First-principles data

Crystal & Symmetry & System & Method & Remark & Direction-averaged hole mass m$_h$ (harmonic mean) [mₑ] & lab value \\
\hline
orthorhombic Na$_6$Cl$_5$Br & Cmmm & biaxial ε$_∥$ = -1%, (010) plane & rev-vdW-DF2 & - & 1.302 & - \\
monoclinic NbVO$_5$ & Cm & sheared by +2.25% between the [010] and [100] axes & r2SCAN meta-GGA & doubtful & 2.028 & - \\
CdBr2 & - & sheet & r2SCAN meta-GGA & doubtful & 1.523 & - \\
InGaAl2Se6 (indium gallium aluminum selenide) & Cm, #8 & -1.2% biaxial strain in the (001) plane & GLLB-SC & doubtful & 0.739 & - \\
2H-WSe2 & P63/mmc & -0.75% biaxial strain in the (0001) plane & DFT (PBE) & - & 0.942 & WSe2 (1H monolayer, P63/mmc): hole mass 0.42 m_e (monolayer, doped, scanning SET compressibility) \\
trigonal Ga$_4$Al$_4$P$_7$As & P3m1 & - & GLLB-SC & - & 0.313 & - \\
tetragonal ordered Zr$_{0.5}$Ti$_{0.5}$O$_2$ & P4/mmm & - & r2SCAN meta-GGA & - & 0.601 & - \\
rhombohedral B$_5$P$_3$As$_2$ & R3m & - & MS2 & - & 0.291 & - \\